Computed values

HSE06 run on Li6GeO4Br2 (F-43m) finished: computed min. direct gap = 5.79 eV, computed band-gap energy (incl. SOC) = 5.66 eV, computed minimum vertical band gap in the presence of SOC = 5.66 eV
r²SCAN run on CoFeTaSc (F-43m, No. 216) finished: plasma energy = 4.17 eV, RMS Fermi velocity = 4.79 ×10⁵ m/s, figure of merit ρ_0λ = 13.9 ×10⁻¹⁶ Ω m², transport spin polarisation = 70 %
r²SCAN run on AlMoGe (P3212, No. 153) finished: NN Al–Ge separation = 2.61 angstrom, NN Mo–Ge separation = 2.63 angstrom
r²SCAN run on Li3P11 (Cm, No. 8) finished: average volume per atom = 20.8 Å³/atom
r2SCAN+U+rVV10 run on C2H12Fe2N2O10P2 (P21/c) finished: total magnetic moment per atom = 0.00 μB/atom
r²SCAN run on BiCaSrSbO6 (P222, No. 16) finished: energy above the convex hull = 69 meV atom⁻¹, cohesive energy per atom = 4.78 eV per atom, density = 6.39 g cm⁻³, heat of formation with spin-orbit effects included = -2.145 eV per atom
r²SCAN run on SnGaO2F (P4mm, No. 99) finished: E_form = -1.96 eV per atom
r2SCAN+U run on FeCa2O4 (I41/acd, No. 142) finished: average QTAIM atomic volume of Ca = 11.8 Å^3, average QTAIM atomic volume of Fe = 6.4 Å^3, average QTAIM atomic volume of O = 13.3 Å^3
r2SCAN+rVV10 run on C4H6FKN2O6S (P-1, No. 2) finished: absolute value of the nuclear quadrupole coupling constant of sulfur = 1.99 MHz, highest S NQR frequency = 1.15 MHz, principal EFG component V_zz at the F site = 29.1 ×10²¹ V/m², F-site field-gradient asymmetry parameter = 0.04
r²SCAN run on terbium metaborate (C2/c, No. 15) finished: average volume per atom = 9.6 Å³/atom [measured: volume = 9.72 Å³/atom (293 K, diffraction)]
r²SCAN run on Pt9CrHf2 (P4/mmm, No. 123) finished: bulk modulus = 242 GPa
r²SCAN run on MoAg2O5 (C2/c, No. 15) finished: principal EFG component V_zz at the Mo site = -3.89 ×10²¹ V/m², Mo-site field-gradient asymmetry parameter = 0.86, absolute value of the nuclear quadrupole coupling constant of molybdenum = 2.07 MHz, highest Mo NQR frequency = 0.560 MHz
r2SCAN+rVV10 run on K2RbCs3As2 (P3m1, No. 156) finished: hole effective mass m_h* in the (001) plane = 2.3 m_e, hole effective mass along c = 2.2 m_e
HSE06 run on Mg2PoSe (I-42d) finished: computed min. direct gap = 2.33 eV, computed band-gap energy (incl. SOC) = 1.83 eV, computed minimum vertical band gap in the presence of SOC = 1.83 eV
r2SCAN+U run on Na3Cd2FeO6 (C2/m) finished: E_form = -1.46 eV per atom
r²SCAN run on Ra2HIO6 (Cm) finished: energy above the convex hull = 0.0 meV atom⁻¹, cohesive energy per atom = 4.06 eV per atom, density = 7.09 g cm⁻³, heat of formation with spin-orbit effects included = -1.691 eV per atom
r²SCAN run on KNa3TcO5 (C2/m) finished: energy above the convex hull = 0.0 meV atom⁻¹, cohesive energy per atom = 4.24 eV per atom, density = 3.29 g cm⁻³
r²SCAN run on AuCu2Pd (I4/mmm, No. 139) finished: Fermi-level DOS projected onto Pd 4d orbitals (per eV per Pd atom) = 0.19, Fermi-level DOS projected onto Cu 3d orbitals (per eV per Cu atom) = 0.12, Fermi-level DOS projected onto Au 5d orbitals (per eV per Au atom) = 0.052
r²SCAN run on MoMgCa2O6 (C2/m, No. 12) finished: principal EFG component V_zz at the Ca site = -2.58 ×10²¹ V/m², Ca-site field-gradient asymmetry parameter = 0.47, absolute value of the nuclear quadrupole coupling constant of calcium = 2.55 MHz, highest Ca NQR frequency = 0.534 MHz, principal EFG component V_zz at the Mg site = -0.43 ×10²¹ V/m², Mg-site field-gradient asymmetry parameter = 0.91
r²SCAN run on Ba4AgIn3 (P4/mmm) finished: In 5p orbital occupancy per atom = 2.6, occupied In 5p band centre relative to E_F = -1.04 eV
r²SCAN run on MoMnSb (F-43m) finished: total DOS at the Fermi energy calculated with SOC = 0.07 per eV per atom
r²SCAN run on InHf3 (Pm-3m, No. 221) finished: Hf 5d orbital occupancy per atom = 3.1, occupied Hf 5d band centre relative to E_F = -1.61 eV, In 5s orbital occupancy per atom = 1.0, occupied In 5s band centre relative to E_F = -6.58 eV, In 5p orbital occupancy per atom = 2.5, occupied In 5p band centre relative to E_F = -2.77 eV
r²SCAN run on Ga9Ir2Sr (P6/mmm, No. 191) finished: modulus of rigidity = 46.3 GPa, Young's modulus = 119 GPa, Poisson's coefficient ν = 0.28, density = 8.12 g cm⁻³, bulk modulus = 85.8 GPa, universal elastic anisotropy (A_U) = 0.24
r²SCAN run on Al3Au6La2 (R-3c, No. 167) finished: plasma energy = 2.43 eV, RMS Fermi velocity = 3.06 ×10⁵ m/s, figure of merit ρ_0λ = 28.1 ×10⁻¹⁶ Ω m², minimum plasma energy ħω_p = 2.26 eV, ħω_p (max) = 2.76 eV, electrical resistivity times electron mean free path (ρ·λ) for transport along the best axis = 23.3 ×10⁻¹⁶ Ω m²